Calculated properties

Fe$_{3}$CoPt$_{4}$ (space group C2/m), +1% uniaxial strain along [001]; DFT (PBE); total magnetic moment per atom: 1.54 Bohr magnetons per atom
Sc$_{2}$O$_{3}$ (space group R3m), +1.2% uniaxial strain along [11-20]; r2SCAN meta-GGA (remark: doubtful); electron effective mass m*: 0.86 m_0
anatase TiO$_{2}$, at 4 GPa; DFT (PBE); min. optical phonon freq. at Γ (imag. as negative): 132.9 cm-1; average ε$_{∞}$: 6.691; long-wavelength index of refraction (isotropic average): 2.587; refractive index difference n$_{e}$ − n$_{o}$: -0.115 [expt.: TiO2 (anatase, I41/amd) at ambient pressure: electronic permittivity = 6.25 (at 600 nm), refractive index = 2.55 (powder), size of the birefringence = 0.073 (at 589 nm)]
HfSiO$_{4}$ (space group F-43m), +2% biaxial strain in the (111) plane, other dimensions held; DFT-LDA (remark: doubtful); hole effective mass m$_{h}$* harmonically averaged over directions: 1.961 m_0
TiTaSe$_{2}$Te$_{2}$ (space group P-6m2); rev-vdW-DF2; atomic volume: 24.4 Å³/atom
SiSn (space group Pm-3m); DFT (PBE); DOS within ~0.2 eV of E$_{F}$: 0.552 states/eV per atom; mean carrier speed at the Fermi energy: 13.15 10⁵ m/s; relative energy E$_{rel}$ (reference: Pm structure): 309.6 meV/atom
HfZrO$_{4}$ (space group I4$_{1}$/a), +1% biaxial strain in the (001) plane; PET-OMat-S (machine-learned potential); E$_{strain}$: 3.865 meV/atom; mean in-plane normal stress in the tension-positive convention: 5.348 GPa
WAs$_{2}$ (space group I4/mmm); r2SCAN+D3(BJ); atomic volume: 18.1 Å³/atom
alpha-quartz SiO2 (space group P3221), +2.4% uniaxial strain along [0001], other dimensions held; HSE06@PBE; calculated E$_{g}$ (direct): 7.895 eV [expt.: unstrained SiO2 (P42/mnm): optical gap = 8.75 eV (single crystal, 290 K, optical absorption threshold)]
HfZrTi2O8 (space group Imm2), +1.6% biaxial strain in the (001) plane; mBJ; electron effective mass m*: 1.08 m_0
NaMgP (space group P6$_{3}$mc); DFT-LDA; min. optical phonon freq. at Γ (imag. as negative): 63.26 cm-1
In5ScN6 (space group Cm); PET-MAD-S 1.6 (machine-learned potential); Hill shear modulus: 53.18 GPa; isotropic Young's modulus in the Voigt–Reuss–Hill (VRH) scheme: 141.2 GPa
Al$_{5}$P$_{2}$As$_{3}$ (space group R3m), +0.5% biaxial strain in the (0001) plane; DFT (PBE); electron effective mass m*: 0.33 m_0
Mo$_{3}$IrCuAl$_{3}$ (space group P3m1); DFT (PBE); DOS within ~0.2 eV of E$_{F}$: 0.540 states/eV per atom
SiGe3O8 (space group Immm), -1.5% biaxial strain in the (001) plane; DFT (PBEsol); calculated VBM–CBM gap: 2.65 eV
B$_{4}$P$_{2}$AsSb (space group Pmm2); DFT (PBEsol); min. optical phonon freq. at Γ (imag. as negative): 134.0 cm-1
CeOSe (space group F-43m); r2SCAN meta-GGA; atomic volume: 20.7 Å³/atom
CaCo$_{3}$Ge$_{4}$O$_{12}$ (space group C2); PBE+U; atomic volume: 12.1 Å³/atom
Sn$_{2}$HfS$_{5}$Se (space group P3m1); DFT-LDA; electron effective mass m*: 0.46 m_0
LuCo3B2 (space group P6/mmm); DFT (PBE); atomic volume: 10.6 Å³/atom [expt.: volume = 10.77 Å³/atom (diffraction)]
Nb$_{2}$O$_{5}$ (space group Pmmn), -3% biaxial strain in the (010) plane, other dimensions held; PET-OMat-S (machine-learned potential); E$_{strain}$: 27.66 meV/atom; mean in-plane normal stress in the tension-positive convention: -11.17 GPa
Cd3Zn2S5 (space group R3m); DFT (PBE); formation energy: -0.68 eV/atom
CrFe3O6 (space group R3), -1% biaxial strain in the (0001) plane; DFT (PBE); total magnetic moment per atom: 0.20 Bohr magnetons per atom
GaAlSb$_{2}$ (space group P3m1); HSE06@PBE; calculated VBM–CBM gap: 0.71 eV